{"formula": "WPt6In", "sg": "P4/mmm", "case": "neutral platinum vacancy (next to 4 In and 8 Pt), 32-atom cell", "xc": "r2SCAN", "average outward displacement of the defect's nearest neighbors [angstrom]": -0.042, "greatest distance moved by any host atom [angstrom]": 0.134}
{"formula": "Ga4B2N4AsP", "sg": "Cm", "xc": "PBEsol", "mean atomic volume [Å3/atom]": 12}
{"formula": "Fe8Si", "sg": "I4/mmm", "case": "(101) surface plane, 9.3 Å film", "xc": "r2SCAN", "spin polarisation of the electronic states near the Fermi level [%]": -44.22, "largest on-site spin moment [μB]": 3.045}
{"formula": "Zr2CoZn", "sg": "P4/mmm", "case": "Ti substituting for Zr, 1 in 16", "xc": "PBEsol", "average DOS within approximately ±0.4 eV of the Fermi level [states/eV per atom]": 0.797, "M_tot per cell [μB]": 0.000, "largest on-site spin moment [μB]": 0.883}
{"formula": "ZrNi2Sn", "sg": "P6_3/mmc", "xc": "MACE-MPA-0 (machine-learned potential)", "formation energy from the elements [eV atom⁻¹]": -0.6}
{"formula": "Mg4ZrNb3N8", "sg": "R-3m", "case": "neutral Nb vacancy, 32-atom cell", "xc": "r2SCAN", "average outward displacement of the defect's nearest neighbors [angstrom]": 0.111, "greatest distance moved by any host atom [angstrom]": 0.301}
{"formula": "Fe2AsPSe2", "sg": "P2_1", "xc": "r2SCAN", "effective mass of electrons [mₑ]": 2.02}
{"formula": "Sr3RhN3", "sg": "P6_3/m", "case": "(0001) surface plane, 10.5 Å film", "xc": "HSE06", "remark": "doubtful", "theoretical E_g (direct) [eV]": 0.229}
{"formula": "Ta6OsRu", "sg": "C2/m", "xc": "HSE06", "average DOS within approximately ±0.4 eV of the Fermi level [states/eV per atom]": 0.436}
{"formula": "TaTiNb2Zn12", "sg": "I4/mmm", "xc": "BEEF-vdW", "remark": "doubtful: it includes the strain energy of another functional's geometry", "formation energy from the elements [eV atom⁻¹]": -0.1}
{"formula": "ScVO4 (scandium vanadate)", "sg": "C2/c", "xc": "HSE06", "theoretical largest gap near E_F [eV]": 3.932, "theoretical HOMO-LUMO energy gap ΔE_HL [eV]": 3.932, "experimental value": "ScVO4 (I41/amd): optical gap 3.49 eV (77 K, lowest band of the luminescence excitation spectrum)"}
{"formula": "pyrite-type platinum pernitride", "case": "molybdenum incorporated on the platinum sublattice, 1 in 16", "xc": "r2SCAN", "remark": "doubtful: the moment doesn't fit the electron count, so bands are partly filled on this k-mesh", "M_tot per cell [μB]": 2.464, "largest on-site spin moment [μB]": 1.623}
{"formula": "TiS", "sg": "I41md", "xc": "r2SCAN", "unit-cell edge length a [angstrom]": 3.229, "lattice constant c [angstrom]": 11.36, "theoretical density [g/cm3]": 4.481, "average nearest-neighbor distance [angstrom]": 2.475, "separation of the closest pair of atoms [angstrom]": 2.475, "experimental value": "TiS (rhombohedral, high temperature form): density 4.5 g/cm³"}
{"formula": "Cu2HfSe2Te", "sg": "C2/m", "xc": "vdW-DF2", "remark": "doubtful: it includes the strain energy of another functional's geometry", "formation energy from the elements [eV atom⁻¹]": -0.6}
{"formula": "Sr3Fe2CoO9", "sg": "P-3m1", "xc": "PBEsol", "average DOS within approximately ±0.4 eV of the Fermi level [states/eV per atom]": 0.318, "spin polarisation of the electronic states near the Fermi level [%]": -52.83, "largest on-site spin moment [μB]": 2.518}
{"formula": "CrAlF6", "sg": "R-3", "case": "(11-20) surface, 9.9 Å film", "xc": "HSE06", "ionisation energy [eV]": 10.1}
{"formula": "Ti4Al3", "sg": "P6_3/m", "case": "(0001) surface plane, 11.2 Å film", "xc": "r2SCAN", "workfunction [eV]": 4.3}
{"formula": "Rb2LiRhH6", "sg": "P-3m1", "case": "neutral lithium vacancy, 60-atom cell", "xc": "TASK", "M_tot per cell [μB]": 0.998, "largest on-site spin moment [μB]": 0.309}
{"formula": "BaCaSb", "sg": "P4/nmm", "case": "(100) surface, 12.3 Å film", "xc": "r2SCAN", "workfunction [eV]": 2.7}
{"formula": "PdNi4Cu4", "sg": "I4/mmm", "xc": "PBEsol+SOC", "total magnetic moment per atom [μB per atom]": 0.1}
{"formula": "Hf3In4", "sg": "P4/mbm", "xc": "r2SCAN+D3(BJ)-ATM+SOC", "average DOS within approximately ±0.4 eV of the Fermi level [states/eV per atom]": 0.618}
{"formula": "Os4SiGe3", "sg": "R3", "xc": "G0W0+BSE", "50th-percentile optical transition energy [eV]": 3.072}
{"formula": "Sr4In2Ga", "sg": "R-3m", "case": "(10-11) surface plane, 9.5 Å film", "xc": "PBEsol", "theoretical VBM–CBM gap [eV]": 0.0}
{"formula": "Bi2Te3-type diindium tritelluride", "case": "2D sheet, 1 layer", "xc": "r2SCAN", "theoretical VBM–CBM gap [eV]": 0.0, "experimental value": "bulk In2Te3 (α, F-43m): band gap 1.2 eV (0 K)"}